DFT results

Al$_4$NP$_2$As in Pmm2, No. 25 by r2SCAN (remark: doubtful) → conduction-band effective mass 0.26 m_e
silicon disulfide in Pnnm, No. 58 by PBEsol → volume 16.6 Å³ per atom [experimental value: SiS2 (I-42d): volume 21.34 Å³/atom (diffraction)]
SiGe$_9$ in I$\bar{4}$m2, No. 119, -0.8% strain applied along the [110] axis by LDA → volume 21.5 Å³ per atom
ScVO4 in P2/c by r2SCAN → conduction-band effective mass 3.36 m_e
AuRhF$_4$ (gold rhodium fluoride) in Cmmm, No. 65 by r2SCAN+D3(BJ) → ρ 6.835 g/cm³, average nearest-neighbor distance 2.053 Å, lattice parameter along the a axis 7.638 Å, b 7.895 Å, c-axis lattice parameter 3.028 Å, average Au-site bond length (6 nearest neighbors) 2.469 Å
ReMo$_2$SSe$_5$ in Cm, No. 8, under biaxial strain of -2.4% in the (001) plane by HISS+SOC → density of electronic states g(E) within roughly 0.2 eV on either side of the Fermi level 0.355 states/eV per atom
MgCdCu$_4$O$_6$ (magnesium cadmium copper oxide) in Pmm2, No. 25 by HSE06 → volume 10.9 Å³ per atom
NbRuCu$_2$ intermetallic in P4/mmm, No. 123 by HISS+SOC → volume 13.6 Å³ per atom
NiGaO3 in P63/mmc, +1% biaxial strain in the (11-20) plane, other dimensions held by r2SCAN → net magnetization 0.20 Bohr magnetons per atom
Li$_4$Cl$_3$Br in Pm$\bar{3}$m, No. 221, under biaxial strain of +1.2% in the (001) plane by HSE06 (remark: without LO-TO splitting) → highest-frequency Γ mode without LO–TO splitting 300 1/cm
GeSi5C2 in Pmm2, +2.4% uniaxial strain along [100] by mBEEF → volume 14.9 Å³ per atom
B6P2AsSb3 in P3m1 by evGW0@r2SCAN → computed band gap E$_g$ 0.81 eV
Ga$_2$CuLiSe$_3$S in Cm, No. 8 by PBEsol → polycrystalline P-wave velocity 4.393 km/s, polycrystalline transverse sound velocity 2.315 km/s, Debye temperature derived from elastic moduli 278.8 K
TiTaMoAl in Pmmm by PET-MAD-S 1.6 (machine-learned potential) → Hill-averaged shear modulus G$_H$ 58.89 GPa, Young's modulus (Voigt–Reuss–Hill average) 156.8 GPa, Poisson's ratio (Hill) 0.331, polycrystalline P-wave velocity 5.087 km/s, polycrystalline transverse sound velocity 2.556 km/s, Debye temperature derived from elastic moduli 337.3 K
La$_4$SeO in Cm, No. 8 by HSE06 (remark: doubtful: it includes the strain energy of another functional's geometry) → ΔE$_f$ -1.48 eV per atom
Ba$_3$PbZr$_2$O$_9$ (barium lead zirconium oxide) in P$\bar{3}$m1, No. 164 by MACE-MPA-0 (machine-learned potential) → C$_{44}$ 76.04 GPa, Poisson's ratio (Hill) 0.270, polycrystalline P-wave velocity 5.859 km/s, polycrystalline transverse sound velocity 3.287 km/s, Debye temperature derived from elastic moduli 434.6 K